When YNb3O6 (P63/mcm) is calculated with DFT-r2SCAN, the calculated bandgap is 1.51 eV.

When Si3BC3P (R3m) is calculated with r²SCAN+rVV10, the formation energy from the elements is -0.29 eV per atom.

We ran DFT-r2SCAN on Fe2OsBe2Si3 (P4/mmm) and found that its average volume per atom is 10.4 Å³ per atom.

We ran G0W0 from r²SCAN on ScSbSe3 (R3m) and found that its p-type Fermi surface complexity factor Nv*K* from G0W0 is 1.8, its single-shot GW effective mass of holes in the lightest direction is 0.32 m_e, its maximum directional hole effective mass (G₀W₀) is 0.69 m_e, its assured Fermi surface complexity factor for holes from G0W0 is 1.8 and its assured G0W0 hole DOS effective mass is 0.73 m_e.

We ran DFT-r2SCAN on SrCuZnAl3 (P-6m2) and found that its ρ(300 K) for 8 nm × 8 nm wire from r2SCAN is 23.9 micro-ohm cm.

We ran DFT-r2SCAN on a (11-20)-oriented PbGeF6 surface (R-3) and found that its surface energy σ is 0.24 J m⁻².

When Bi5V3O15 (P1) is calculated with r²SCAN+U, the bulk elastic modulus is 60 GPa.

We ran DFT-r2SCAN on Ru6Ag7Ge2Si3 (P4/mmm) and found that its average volume per atom is 14.7 Å³ per atom.

When Ca7LaPt2 (C2/m) (wavelength: 633, thickness: 10) is calculated with DFT-r2SCAN, the lowest plasma energy Ep over electric-field directions is 1.79 eV, the intermediate-to-maximum principal plasma frequency ratio is 0.79, the reflectivity at 633 nm is 71 %, the −ε1/ε2 at 633 nm is 1.41, the perceptual lightness L* is 85 and the CIELAB a* is 0.00.

We ran r²SCAN+U on Cu2WO4 (I41/a) and found that its average volume per atom is 19.2 Å³ per atom. As measured, Cu2WO4 (P1) has a volume of 12.58 Å³/atom (diffraction).

When W3S4 (R-3) is calculated with DFT-r2SCAN, the magnetic moment is 0.00 μ_B/atom.

We ran DFT-r2SCAN on Nb8V2Tc4O7 (P4/mmm) and found that its elastic shear modulus is 141 GPa and its Young modulus is 358 GPa.

When CuAu2VTe4 (P-42m) (temperature: 600, bands: hse06, carriers: holes, doping: 19) is calculated with strained cells' stresses (r²SCAN), the longitudinal modulus used as AMSET input is 53 GPa.

We ran DFT-r2SCAN on a (2 0 -1)-oriented CsRbZrTe3 surface (P21/c) and found that its surface energy σ is 0.20 J m⁻².

When Ag2AlBSe4 (I-4) is calculated with strained cells' stresses (r²SCAN), the longitudinal modulus used as AMSET input is 92 GPa.

We ran r²SCAN+rVV10 on InAl2Sb3 (P-4m2) and found that its average volume per atom is 30.9 Å³ per atom.

When Mn8GeSbTe4 (Cmmm) is calculated with DFT-r2SCAN, the magnetic moment is 0.00 μ_B/atom.

We ran DFT-r2SCAN on GeP (P42/m) and found that its formation energy from the elements is 0.04 eV per atom. Experiment gives GeP (C2/m) a formation enthalpy of -21 kJ/mol (298.15 K).

We ran DFT-r2SCAN on ordered Mg0.5Zn0.5S (I-42d) and found that its average volume per atom is 21.1 Å³ per atom.

We ran DFT-r2SCAN on ScWN2 (P63/mmc) and found that its magnetic moment is 0.00 μ_B/atom.

When Pd3Pt5Se8 (Pmmm) is calculated with DFT-r2SCAN, the r2SCAN BTE mean free path Λ50 at 50% thermal conductivity accumulation at room temperature is 105.0 nm, the 4-phonon to total scattering rate ratio for heat-carrying modes (phonon BTE, r2SCAN, 300 K) is 12.1 % and the κL/κL,bulk for a grain size of 50 nm (r2SCAN, 300 K) is 37 %.

When HgSiF6 (R-3) is calculated with DFT-r2SCAN, the volumetric mass density is 5.71 g/cm³, the energy relative to competing phases is -21 meV atom⁻¹ and the cohesive energy is 4.04 eV per atom.

We ran r²SCAN+rVV10 on KB3S5 (P1) and found that its elastic shear modulus is 15 GPa and its Young modulus is 38 GPa.

When LiAlSe2 (P-4m2) (temperature: 300, mass of: Li, mass: 24.3) is calculated with Boltzmann equation in r²SCAN+rVV10, with Li's mass set to 24.3, the average lattice thermal conductivity at room temperature (BTE, r2SCAN) with the atomic mass of one element changed is 15.32 W/(m K), the largest principal value of the r2SCAN BTE lattice thermal conductivity tensor at room temperature with the mass of one element artificially altered is 18.91 W/(m K), the lattice thermal conductivity along the least conductive direction at room temperature (BTE, r2SCAN, one element's atomic mass modified) is 8.13 W/(m K), the lattice thermal conductivity anisotropy κ_max/κ_min at room temperature with one element's mass changed (BTE, r2SCAN) is 2.33, the mean phonon thermal conductivity of the isotopically pure crystal at room temperature from the Boltzmann transport equation in r2SCAN, with the mass of one element altered is 16.22 W/(m K) and the mean fractional linewidth ⟨Γ/ω⟩ at room temperature from the phonon BTE (r2SCAN, one element assigned a different mass) is 0.80 %.

We ran DFT-r2SCAN on RbNb3Se3 (P21/m) (wavelength: 633, thickness: 10) and found that its reflectance contrast between polarisations at 633 nm is 8 points, its volume-normalized absorption cross-section of a small spherical particle in water, averaged over λ = 400–700 nm is 10.2 μm² per μm³, its volume-normalized absorption cross-section of a small spherical particle in water, averaged over λ = 700–1350 nm is 7.0 μm² per μm³ and its imaginary part of the interband dielectric function averaged over 800–2500 nm is 7.9.

We ran DFT-r2SCAN on Ta8WRe3Au12 (Pm) and found that its average volume per atom is 17.2 Å³ per atom.

We ran DFT-HSE06 on PbSiF6 (P-1) and found that its calculated bandgap is 7.59 eV.

When W7N (C2/m) is calculated with DFT-r2SCAN, the average volume per atom is 14.5 Å³ per atom.

When bismutocolumbite (BiNbO4) is calculated with r²SCANh, the average volume per atom is 13.9 Å³ per atom. In experiments on it, the volume is 13.83 Å³/atom (diffraction).

When Na2CN2 (C2/m) is calculated with DFT-HSE06, the calculated bandgap is 4.56 eV.

We ran DFT-r2SCAN on ReTc2Si (P4/mmm) and found that its bulk elastic modulus is 318 GPa.

When Ca3MgAl6O13 (R3m) is calculated with r²SCAN, at 300 K with vibrations, the r2SCAN volume at room temperature including vibrational effects is 14.24 Å³ per atom.